Calculated properties

Formula; Symmetry; Functional; Result; observed
ordered Cs1.5Li1.5Bi; R-3m, rhombohedral; r2SCAN+D3(BJ)-ATM; electron effective mass 0.19 m_e; -
beta-BeO; -; PBEsol+D3(BJ); atomic volume 7.2 Å^3/atom; volume = 6.97 Å³/atom (diffraction)